DFT results

zinc-blende BAs, on the r2SCAN structure; r²SCAN0; theoretical minimum direct band gap: 4.82 eV; vs measured: smallest direct gap = 4.12 eV (298 K, ellipsometry)
perovskite CaSnO3; HSE06+D3; formation enthalpy: -2.45 eV per atom
GdFeO3 in Pnma; r²SCAN+U, at 300 K with vibrations; V/N: 11.7 Å³/atom; vs measured: volume = 11.50 Å³/atom (diffraction)
Sr2Bi2O5 in Pnma; r²SCAN0; formation enthalpy: -2.08 eV per atom
InNbO4 in P2/c; AM05; polycrystalline shear modulus G: 63.2 GPa; isotropic Young's modulus: 169 GPa; ν_iso: 0.335; elastic stiffness coefficient c11: 250 GPa; elastic stiffness coefficient c12: 142 GPa; elastic stiffness coefficient c13: 143 GPa
double perovskite Ca2AlTaO6; HSEsol (remark: of the electrons alone, at long wavelengths); refractive index: 1.96; Δn: 0.0127
LaFe4Sb12 in Im-3; PBE+D3; cell length a: 9.068 Å; vs measured: a = 9.139 Å (filled skutterudite)
MnV2O4 in Fd-3m; DFT-HSE06; theoretical bandgap: 2.48 eV